Calculated properties

Crystal	Space group	Case	Functional	Remark	Result	observed
ZrNb₂	I4/mmm, tetragonal	-	DFT-PBE	-	average volume per atom 20 Å3/atom	-
Mo3C	Cmcm	at 6 GPa	DFT (LDA)	-	computed VBM–CBM gap 0.0 eV	-
NbC	F-43m	-	PET-MAD-S 1.6 (machine-learned potential)	without LO-TO splitting	highest phonon wavenumber at q = 0 (without LO–TO splitting) 597 cm^-1	NbC (Fm-3m): zone-centre TO phonon = 17 THz (zone-centre optical mode, TO and LO not distinguished)
Ba₂GaTaO₆	Fm3̄m, cubic	-	DFT-PBEsol	-	average volume per atom 13 Å3/atom	-
WMoTe₄	-	sheet	DFT-PBEsol	-	minimum optical phonon frequency ω_min at the Γ point (imaginary modes negative) 73.92 cm^-1	-
Ti₄CN₃	Pmmm, orthorhombic	-	DFT-PBE	doubtful: it includes the strain energy of another functional's geometry	E_form -1.5 eV/atom	-
ScAgF₄	R3̄m, rhombohedral	-	SevenNet-0 (machine-learned potential)	-	elastic stiffness c44 11.53 GPa	-
c-BP	-	-	DFT-PBEsol	-	computed Eg^dir 3.416 eV	BP (F-43m): smallest direct gap = 4.25 eV (film, photo- and electroreflectance)
Na4RuPtSb4	C2/m	+2.25% uniaxial strain along [010]	BLYP	-	computed VBM–CBM gap 0.0 eV	-
MgZn₅O₆	P3̄m1, trigonal	under uniaxial strain of -2% in the [112̄0] direction	rigid-ion Morse (force field)	-	E(ε) − E(0) 3.409 meV per atom; stress along the uniaxial loading direction (positive for tension) -6.070 GPa	-
Pb₂HfSnO₆	I4/m, tetragonal	-	DFT-PBEsol	-	lattice constant a 5.728 Å; lattice constant c 8.255 Å; ρ_calc 9.902 g/cc; avg. NN distance rNN 2.176 Å	-
RbAuSe	Cmcm, orthorhombic	under biaxial strain of +1.5% in the (001) plane	DFT (LDA)	-	average volume per atom 30 Å3/atom	unstrained RbAuSe (Cmcm): volume = 31.76 Å³/atom (diffraction)
δ3-MoN	-	under uniaxial strain of -3% in the [0001] direction	DFT-PBEsol	-	D(E) averaged from about 0.4 eV below to about 0.4 eV above EF 0.373 states/eV per atom; E(ε) − E(0) 18.07 meV per atom; stress along the uniaxial loading direction (positive for tension) -18.79 GPa	-
NaLiTaNbO6	R3	+2.4% uniaxial strain along [0001]	MACE-MPA-0+D3(BJ) (machine-learned potential)	-	average volume per atom 12 Å3/atom	-
KLaZr₂O₆	Amm2, orthorhombic	-	MACE-MPA-0 (machine-learned potential)	-	average volume per atom 15 Å3/atom	-
wurtzite InSb	P63mc	-	DFT-PBEsol	-	total energy per atom referenced to the zinc-blende (B3) structure 9.68 meV per atom	-